Computed values

- Hg$_6$SSe$_4$Te (#156): HSE06 calculated electronic band gap 0.00 eV
- NiIrRu (#156): PBEsol density of states within about 0.2 eV of the Fermi energy 1.413 states/eV per atom, average electron speed at the Fermi level 3.570 10⁵ m/s
- GaZnPS (#160), under biaxial strain of -1% in the (0001) plane: PBEsol lowest zone-center optical phonon frequency (negative if imaginary) 68.72 cm⁻¹, direction-averaged optical dielectric constant 8.123, long-wavelength index of refraction (isotropic average) 2.850
- B2 TiOs (Pm-3m): vdW-DF-cx density of states within about 0.2 eV of the Fermi energy 0.191 states/eV per atom, average electron speed at the Fermi level 7.800 10⁵ m/s
- IrCo$_4$Si$_{10}$ (#12): PBE volumetric mass density 5.880 g cm⁻³, average distance from each atom to its closest neighbor 2.322 angstrom, cell length a 12.67 angstrom, lattice parameter b 3.816 angstrom, cell parameter along the c axis 9.387 angstrom, lattice parameter β (conventional cell) 118.1 °
- NaKTe (#62): MACE-MPA-0 (machine-learned potential) volume 34.3 Å3/atom [measured: volume 33.78 Å³/atom (diffraction)]
- NbW$_2$TiSi$_4$ (#25), +2.4% uniaxial deformation along [100]: PET-OMat-S (machine-learned potential) total energy per atom referenced to zero strain 1.527 meV atom⁻¹, longitudinal stress in uniaxial tension (+) or compression (−) 1.178 GPa
- Nb$_2$CN (#44): PET-OMAD-S (machine-learned potential) volume 10.8 Å3/atom
- Ni$_4$GeSi$_3$ (#4): CHGNet 0.3.0 (machine-learned potential) volume 12.5 Å3/atom
- NbAlSr$_2$O$_6$ (#123): PBE C$_{33}$ 258.4 GPa, C$_{44}$ 106.1 GPa
- MoN (#189), constrained to the TaN lattice: PBE average distance from each atom to its closest neighbor 2.062 angstrom, average distance from the Mo site to the atoms in its nearest-neighbour shell 2.151 angstrom
- Rh$_6$MgP$_4$ (#187), under biaxial strain of -1% in the (0001) plane: r2SCAN (0001) out-of-plane strain 1.209 %
- CrAgS$_2$ (#160), -1.5% uniaxial deformation along [1-100]: PBEsol magnetic moment 0.75 Bohr magnetons per atom
- AlBN$_2$ (#187), P = 1 GPa: HSE06 calculated direct band gap 3.551 eV
- LaScO3 (P3m1), at 1.5 GPa: HSE06 calculated electronic band gap 5.11 eV [measured: LaScO3 (Pnma) at ambient pressure: band gap 6.0 eV (onset of optical conductivity)]
- VTaO$_5$ (#11), P = 3 GPa: r2SCAN (remark: doubtful) effective mass of electrons 3.52 mₑ
- FeLiSb (#129): r2SCAN E$_f$ -0.27 eV atom⁻¹
- AsVSe$_4$, freestanding sheet: HSE06 calculated electronic band gap 0.00 eV
- Li$_4$SbNbO$_6$ (#5): MACE-MPA-0 (machine-learned potential) lowest zone-center optical phonon frequency (negative if imaginary) -105.9 cm⁻¹
- NaCl-type CeTe, under biaxial strain of +0.75% in the (001) plane: PBEsol volume 30.7 Å3/atom [measured: unstrained CeTe (Fm-3m): volume 31.95 Å³/atom (diffraction)]
- HfTeF2 (P4/mmm), +2% biaxial strain in the (001) plane: PBEsol cell parameter along the c axis 5.463 angstrom, volumetric mass density 5.969 g cm⁻³, average distance from each atom to its closest neighbor 2.253 angstrom, (001) out-of-plane strain -0.176 %
- RbMn2VO7 (P2/c): PBE+U E$_f$ -1.82 eV atom⁻¹
- SnSi$_2$Ge$_3$ (#44), -2% uniaxial deformation along [010]: GFN1-xTB (tight binding) (remark: without LO-TO splitting) highest phonon wavenumber at q = 0 (without LO–TO splitting) 361 cm⁻¹
- AlGaSe$_3$ (#148): MACE-MPA-0 (machine-learned potential) E$_f$ -0.58 eV atom⁻¹
- BiPb (#166): SevenNet-0 (machine-learned potential) E$_f$ 0.03 eV atom⁻¹
- WTaCSi (#160): PET-OMat-S (machine-learned potential) C$_{11}$ 271.8 GPa, C$_{12}$ 143.9 GPa, C$_{13}$ 203.7 GPa, C$_{33}$ 292.2 GPa, C$_{44}$ 8.32 GPa
- AgPO3 (R3m): r2SCAN volume 13.7 Å3/atom [measured: AgPO3 (P21/c): volume 13.11 Å³/atom (diffraction)]
- Au$_2$BC$_2$ (#139): SevenNet-l3i5 (machine-learned potential) (remark: without LO-TO splitting) highest phonon wavenumber at q = 0 (without LO–TO splitting) 1368 cm⁻¹
- MoWSe$_4$, freestanding sheet, constrained to the WMoS$_4$ lattice: PBE ionization potential (IP) 4.97 eV
- CuPt (#123): LDA E$_f$ -0.11 eV atom⁻¹
- BP (#216), constrained to the BAs lattice: PBE+D3(BJ) direction-averaged optical dielectric constant 9.355 [measured: unstrained BP (zincblende, F-43m): electronic permittivity 8.6]
- Mg4MnO5 (R-3m), +0.8% uniaxial strain along [0001]: PBE calculated electronic band gap 0.91 eV